Calculated properties

| formula | symmetry | method | remark | result | measured |
|---|---|---|---|---|---|
| OsFeO$_4$ | P2$_1$2$_1$2 | r2SCAN+U | with a line 84% as strong at 561 cm⁻¹ | strongest IR peak position 499 cm^-1 | - |
| cubic spinel germanium nitride | - | r2SCAN | - | strongest IR peak position 480 cm^-1; IR intensity of the strongest mode 6901 km/mol per formula unit; ΣI_IR/V (all modes) 131.21 km/mol per Å³; strength of the most intense infrared absorption line normalised to the summed strength of all lines 76 %; frequency of the highest optical mode at q = 0 neglecting LO–TO splitting 853 cm^-1 | highest zone-centre phonon = 854 cm⁻¹ (polycrystal, Raman) |